Calculations on Rb3Ca2TaO6 in C2/m, No. 12 with an estimate of Ce³⁺'s light (r²SCAN+U ΔSCF and a learned potential's force constants, scaled to measurement) yield an estimated energy of Ce³⁺'s 5d-4f emission of 1.84 eV.

With r2SCAN, we obtain for ZrW3Zn in P4/nmm an energy above competing phases of 80 meV/atom and a states at Fermi level of 0.53 per eV per atom.

With DFT (r²SCAN), we obtain for KMnS2 in C2/c (start: r²SCAN) a band gap of the r2SCAN run from which G0W0 starts of 0.71 eV.

Calculations on Cu2SiS3 in Imm2 (no spin) with r2SCAN yield a volume of 17.4 Å³ per atom.

Calculations on NaSnP in R3m with HSE06+D3 yield a magnetic moment of 0.00 μB per atom.

With r2SCAN, we obtain for Ca3ZrTi2N6 in Pmmn a magnetic moment of 0.00 μB per atom.

With r2SCAN, we obtain for ScTiC in F-43m, No. 216 a volume of 15.3 Å³ per atom.

With r2SCAN, we obtain for the (110) surface of SrPt5Ge2 in Immm a surface energy of 1.02 J/m².

With r²SCAN+rVV10, we obtain for LiHg10MoSe4S8 in P1, No. 1 a magnetic moment of 0.00 μB per atom.

With r2SCAN, we obtain for CaNi35Zn44 in P-1, No. 2 a volume of 12.0 Å³ per atom.

Calculations on Zn2GaSbN4 in Pmn21, No. 31 with an optimally tuned hybrid (PBE-based) yield a tuned share of exact exchange at short range of 19.7 % and a spread of the Wannier function that it's tuned on of 1.48 Å².

With r2SCAN, we obtain for the (10-14) surface of LaNiO3 in R-3c a work function of 5.64 eV.

Calculations on the (0001) face of Pd2Pt4Te11 in P-3m1, No. 164 (slab: large) with RPBE yield an adsorption energy of H by RPBE of 0.01 eV, an adsorption energy of OOH by RPBE of 4.22 eV and an adsorption energy of H less that of OOH by RPBE of -4.21 eV.

Calculations on Sm3YPt4O14 in R-3m, No. 166 with r²SCAN+rVV10 yield a volume of 12.3 Å³ per atom.

With r²SCAN+rVV10, we obtain for the (0001) face of Sr4MgTe5 in R-3m, No. 166 a surface energy of 0.53 J/m².

With r2SCAN, we obtain for LiTaIr2 in Fm-3m, No. 225 a formation energy of -0.68 eV per atom.

Calculations on CsBa24O24 in Cmmm, No. 65 with r²SCAN+rVV10 yield a shear modulus of 11 GPa and a Young's modulus of 28 GPa.

Calculations on the (10-10) face of KIn2VN4 in P3121, No. 152 with r2SCAN yield a surface energy of 1.40 J/m².

Calculations on the (110) surface of Cd2Cr3IrS8 in Pmma with r2SCAN (remark: on the first side of (110), next to Ir and S) yield an energy of H2's fragments side by side in r2SCAN of -0.71 eV.

Calculations on Cd10TiGe4S20 in I-4, No. 82 with HSE06+D3 yield a formation energy of -0.66 eV per atom.

Calculations on NaAlSnP2 in Pnma, No. 62 with r²SCAN+rVV10 yield a calculated band gap of 0.91 eV.

Calculations on the (013) face of RhPtSb in Pnma, No. 62 with r2SCAN yield a work function of 4.76 eV.

Calculations on Sc8As4S3 in C2/m, No. 12 with r2SCAN yield a calculated band gap of 0.00 eV.

Calculations on a H(i) center in WTeSe in Pnma, No. 62 with the study of a defect (r²SCAN+rVV10, against HSE06's band edges) yield a defect's formation energy in mid-gap, under the growth that favours it of 1.30 eV.